compound, space group, case, method, remark, result, expt.
AlB2-type MgB2, -, "[1-100], [11-20] shear strain component = +3%", SCAN+rVV10, -, density of electronic states g(E) within roughly 0.2 eV on either side of the Fermi level 0.216 states/eV per atom; Fermi velocity averaged over the Fermi surface 8.731 10⁵ m/s; strain energy E_s 5.204 meV atom⁻¹; shear stress 5.667 GPa, -
HfS2, C2/m, -, optB88-vdW, -, calculated lowest direct band-gap energy E_dir 1.138 eV, -
YHAt2, "P63/mmc, hexagonal", -, TASK, -, harmonic mean of the directional hole effective masses 0.878 m0, -
Fr2Li2ZnCuPo4, C222, -, PET-MAD-S 1.6 (machine-learned potential), -, volume per atom 33.7 Å³/atom, -
TiFeCoIn, F-43m, -, PBEsol, -, calculated band gap 0.00 eV, -
Ta4Al2CN, P-3m1, -, HSE06, -, calculated band gap 0.00 eV, -
RuPt, "P4/mmm, tetragonal", -, PBEsol, without LO-TO splitting, highest optical phonon frequency at Γ 212 cm⁻¹, -
ordered Ta0.5Nb0.5Mn, "P4/mmm, tetragonal", -, r2SCAN, -, volumetric mass density 11.25 g/cm3; mean nearest-neighbour distance 2.639 angstrom; unit-cell edge length a 3.048 angstrom; c lattice constant 6.095 angstrom; avg. NN distance at the Ta site (8 neighbors) 2.638 angstrom, -
TaTiB4, "Pmma, orthorhombic", "superlattice, 2/2 stacking", PBEsol, -, λ_e-ph 0.294; mean free path of electrons at 300 K 17.07 nm, -
Hf2NbInC, "P4/mmm, tetragonal", -, PET-OMat-S (machine-learned potential), -, C44 42.64 GPa; Poisson's ratio (Voigt–Reuss–Hill average) 0.339; isotropic aggregate V_P 4.500 km s⁻¹; transverse wave speed c_T in a polycrystalline solid 2.221 km s⁻¹; Debye temperature (elastic) 283.8 K, -
AgAlSe2O8, C2/m, -, r2SCAN, doubtful, harmonic mean of the directional hole effective masses 5.186 m0, -
TiTaNbAl, F-43m, -, r2SCAN, -, C44 68.27 GPa; Poisson's ratio (Voigt–Reuss–Hill average) 0.353; isotropic aggregate V_P 5.202 km s⁻¹; transverse wave speed c_T in a polycrystalline solid 2.479 km s⁻¹; Debye temperature (elastic) 322.4 K, -
CdI2-type HfSe2, -, -, PET-MAD-S 1.6+D3(BJ) (machine-learned potential), -, volume per atom 25.1 Å³/atom, -
SiGe4C, "P3m1, trigonal", pressurized to 1.5 GPa, LDA, without LO-TO splitting, highest optical phonon frequency at Γ 660 cm⁻¹, -
Ag2CuAl, "P2/m, monoclinic", -, BEEF-vdW, -, density of electronic states g(E) within roughly 0.2 eV on either side of the Fermi level 0.294 states/eV per atom; Fermi velocity averaged over the Fermi surface 9.687 10⁵ m/s, -
Zn2In3GaO8, R-3m, -, EV93, -, electron effective mass 0.23 m0, -
chalcopyrite CuGaSe2, -, "(100) biaxial strain, ε = +1%", r²SCAN+D4, -, calculated band gap 0.59 eV, "unstrained CuGaSe2 (chalcopyrite, I-42d): band gap = 1.7 eV"
Ga2AlB3N2Sb4, "Cm, monoclinic", -, r2SCAN, without LO-TO splitting, highest optical phonon frequency at Γ 1160 cm⁻¹, -
MoS2, "R-3m, rhombohedral", at the lattice parameters of HfS2, HSE06, -, calculated band gap 0.00 eV, -
LiCa2AgF6, R3, -, PBEsol, -, calculated band gap 3.09 eV, -
Cs2GaScO4, "P2/m, monoclinic", -, HSE06, -, formation energy from the elements -1.99 eV atom⁻¹, -
Rb2AgAuSe2, "P-6m2, hexagonal", -, PET-MAD-S 1.6+D3(BJ) (machine-learned potential), -, bulk modulus B_0 36 GPa, -
ordered CuIn0.5Ga0.5SeTe, "C2, monoclinic", "(001) biaxial strain, ε = -3%", r2SCAN, -, volume per atom 25.0 Å³/atom, -
Mo3Rh5, "Amm2, orthorhombic", -, r²SCAN-L, -, formation energy from the elements -0.20 eV atom⁻¹, -
K4InI3Br2, C2/m, +2% uniaxial strain along [010], SevenNet-l3i5+D3(BJ) (machine-learned potential), -, volume per atom 40.3 Å³/atom, -
post-perovskite CaSnO3, -, +1% axial strain in the [100] direction, r²SCAN0, -, calculated lowest direct band-gap energy E_dir 5.386 eV, -
ordered SnSe1.5Te0.5, "P-6m2, hexagonal", -, r²SCAN+rVV10, without LO-TO splitting, highest optical phonon frequency at Γ 200 cm⁻¹, -
CrCl3, R-3c, -, PBEsol, -, volume per atom 19.5 Å³/atom, CrCl3 (P3212): volume = 22.60 Å³/atom (diffraction)
Sr2Zn3Al, "P-6m2, hexagonal", -, r2SCAN, -, volume per atom 25.4 Å³/atom, -
CoPt8, "I4/mmm, tetragonal", -, r2SCAN, -, C13 218.2 GPa; C33 340.6 GPa; C44 109.9 GPa; largest on-site spin moment 2.339 Bohr magnetons; Poisson's ratio (Voigt–Reuss–Hill average) 0.348; isotropic aggregate V_P 4.335 km s⁻¹, -
TiW3, "P4/mmm, tetragonal", -, PBEsol, -, volume per atom 15.5 Å³/atom, -
Ca3La3Rh3PdPt2, C2, -, PBEsol, doubtful: it relaxed to a cell whose proportions differ from the given one's by over 8%, volume per atom 22.5 Å³/atom, -